With GGA-PBEsol, we obtain for VHf₂Si₂ [P4/mbm] a mean atomic volume of 16.1 Å3/atom.
With GGA-PBEsol, we obtain for AlRu₄Nb₂Ti [R3̄m] (100% unlike-species pairs, R3̄m ordering) a mean atomic volume of 14.6 Å3/atom.
With GGA-PBEsol, we obtain for CdBeSeTe [P3m1] a mean atomic volume of 25.0 Å3/atom.
With r²SCAN, we obtain for Co₃WTa [Cc] a mean atomic volume of 12.7 Å3/atom.
With GGA-PBEsol, we obtain for Ti2CoRuSi2 [R3m] a mean atomic volume of 15.2 Å3/atom.
Calculations on Ti₅ZrS₈ [Cmmm] (-1.5% uniaxial deformation along [001]) with GGA-PBEsol yield a mean atomic volume of 16.4 Å3/atom.
With MACE-MPA-0 (machine-learned potential), we obtain for SnPd₂Mn [Fm3̄m] a mean atomic volume of 16.5 Å3/atom. In experiments on SnPd2Mn (Fm-3m), the volume is 16.25 Å³/atom (diffraction).
With GGA-PBEsol, we obtain for Ga₂Ti₆O [Fm3̄m] a mean atomic volume of 14.4 Å3/atom.
With GGA-PBEsol, we obtain for Zr₂MoN [Immm] a mean atomic volume of 16.2 Å3/atom.
With GGA-PBEsol, we obtain for ZnHg₂MgTe₄ [P3m1] a mean atomic volume of 32.6 Å3/atom.
Calculations on Ba₄GeTeIBr [P2/m] with GGA-PBEsol yield a mean atomic volume of 40.3 Å3/atom.
Calculations on C₃H₈ClNO₄ [P2₁/c] (at 3 GPa) with HSE06+D3 yield a mean atomic volume of 8.0 Å3/atom. Experimentally, C3H8ClNO4 (P21/c) at ambient pressure has a volume of 9.71 Å³/atom (293 K, diffraction).